GGA-PBEsol predicts that NiAs-type MoN in P63/mmc (at 1.5 GPa) has a volume of 9.7 A^3/atom. As measured, MoN (P63mc) at ambient pressure has a volume of 10.01 Å³/atom (diffraction). GGA-PBEsol predicts that rock-salt MgS in Fm-3m has a volume of 17.4 A^3/atom. In experiments on it, the volume is 17.61 Å³/atom (diffraction). PET-OMAD-S (machine-learned potential) predicts that monoclinic Mg$_{2}$Al$_{3}$GaTe$_{8}$ in C2 has a volume of 31.6 A^3/atom. r2SCAN+D3(BJ) predicts that BiTaSe4 in C2/m has a volume of 26.5 A^3/atom. GGA-PBEsol predicts that Zr10NbW in P-1 has a volume of 21.1 A^3/atom. r2SCAN0 predicts that tetragonal Cu$_{2}$AlBSe$_{4}$ in I$\bar{4}$ has a volume of 19.1 A^3/atom. SevenNet-0+D3(BJ) (machine-learned potential) gives RbPbCl3 in R-3 a volume of 34.6 A^3/atom. LDA predicts that triclinic Cd$_{2}$ZnC$_{10}$N$_{4}$O$_{8}$H$_{14}$Cl$_{4}$ in P$\bar{1}$ has a volume of 11.3 A^3/atom. GGA-PBEsol gives orthorhombic Au$_{4}$AgIn in Cmmm a volume of 17.6 A^3/atom. GGA-PBEsol predicts that tetragonal NbAu in P4/mmm has a volume of 16.9 A^3/atom. AM05 predicts that Pt2Pb3 in P-3m1 has a volume of 23.8 A^3/atom. r²SCAN gives trigonal Ca$_{3}$FeNb$_{2}$O$_{9}$ in P$\bar{3}$m1 a volume of 12.4 A^3/atom. PET-OMat-S (machine-learned potential) predicts that tetragonal ZrIr$_{2}$Co in P4/mmm ((100) biaxial strain, ε = -1.2%) has a volume of 14.7 A^3/atom. r²SCAN predicts that tetragonal Ba$_{2}$Pt$_{3}$AuSn$_{4}$ in P$\bar{4}$m2 has a volume of 24.7 A^3/atom. LAK gives Ta2CuCS2 in P3m1 a volume of 15.1 A^3/atom. r2SCAN+D3(BJ) predicts that Sn5S6Te4 in P3m1 has a volume of 26.6 A^3/atom.